Simulation summary

1. LiAlTe2 in I-42d: r²SCANh computed electronic band gap 3.2 eV
2. manganese titanium technetium oxide Mn2TiTcO6 in R-3, rhombohedral: r²SCAN+U mass per unit volume 5.25 g/cm³, formation energy ΔE_cp relative to the most competing phases -2 meV/atom
3. Cs3Ag3Bi2 in I-43m: hybrid DFT (HSE06) computed minimum direct energy gap 0.85 eV
4. palladium uranium oxide PdUO4 in P2_1/c, monoclinic, no spin: DFT (r2SCAN) formation energy -2.3 eV per atom
5. yttrium manganese oxide Y2Mn2O5 in C2/m, monoclinic, double counting: following, kelvin: 600: PBEsol+DMFT at 600 K, paramagnetic DMFT band gap in the paramagnetic phase 3.9 eV, largest long-time local moment (z component, paramagnetic DMFT) 4.8 Bohr magnetons, largest DMFT instantaneous on-site magnetic moment (z component) 4.85 Bohr magnetons
6. B19 WIr: DFT-PBE mean atomic volume 15 Å^3/atom; vs measured: volume = 14.78 Å³/atom (diffraction)
7. Cr2As in P4/nmm: DFT-PBE bulk elastic modulus 140 GPa
8. Cu3Ag2AuSi in R-3m: DFT (r2SCAN) bulk elastic modulus 128 GPa